Calculated properties

compound; symmetry; case; functional; remark; result; experiment
ZnCd₂SeTe₂; P3m1, No. 156; -; Stillinger-Weber (force field); without LO-TO splitting; highest phonon wavenumber at q = 0 (without LO–TO splitting) 269 1/cm; -
pyrochlore lanthanum dititanate; Fd3̄m, No. 227; +1.5% uniaxial strain along [110], other dimensions held; DFT-HSE06; -; theoretical E_gap 4.24 eV; unstrained La2Ti2O7 (monoclinic perovskite, P21): band gap = 3.8 eV
InAl2PAs2; Imm2; +2.4% biaxial strain in the (010) plane; GFN1-xTB (tight binding); -; "strain energy Es 9.033 meV per atom; mean biaxial stress (tension positive) 2.593 GPa"; -
ordered AlP₀.₂₅As₀.₇₅; Amm2, No. 38; +3.6% shear strain between [001] and [010]; MACE-MPA-0 (machine-learned potential); -; wavenumber of the lowest-lying optical phonon at the Brillouin zone centre (negative if imaginary) 80.76 1/cm; -
Ni₂CoMn; Pmmm, No. 47; -1.5% uniaxial strain along [001]; MEAM (force field); -; "strain energy Es 1.651 meV per atom; uniaxial stress (+ tensile, − compressive) -3.180 GPa"; -
zinc-blende InSb; F-43m; +1% uniaxial strain along [001]; DFT-PBE; -; "density 5.427 g/cm³; nearest-neighbor distance averaged over all atoms 2.865 angstrom; shortest Sb nearest-neighbour distance 2.865 angstrom; maximum distance from Sb to its first-shell neighbors 2.865 angstrom; mean ε_trans -0.342 %"; unstrained InSb (F-43m): density = 5.775 g/cm³ (298 K)
MoTi₂HfO₈; Imm2, No. 44; -; DFT-PBEsol; -; heat of formation -2.91 eV per atom; -
zinc-blende boron monophosphide; F4̄3m, No. 216; +0.75% biaxial strain in the (001) plane; r²SCAN+D3(BJ)-ATM; without LO-TO splitting; highest phonon wavenumber at q = 0 (without LO–TO splitting) 817 1/cm; unstrained BP (zinc blende, F-43m): highest zone-centre phonon = 794 cm⁻¹ (300 K, Raman scattering)
AsGaAlP₃; Imm2, No. 44; -; DFT-PBE; -; heat of formation -0.12 eV per atom; -
Ni₂Pd₂GeSi₃; Pm, No. 6; -3.6% biaxial strain in the (010) plane; MACE-MPA-0 (machine-learned potential); -; cell volume per atom 13.7 Å³/atom; -
beryllium dichloride; Fm3̄m, No. 225; -; rev-vdW-DF2; -; cell volume per atom 17.7 Å³/atom; BeCl2 (Ibam): volume = 22.58 Å³/atom (diffraction)
NbRuSr₂O₆; P4/mmm, No. 123; -; MACE-MPA-0 (machine-learned potential); -; cell volume per atom 13.3 Å³/atom; -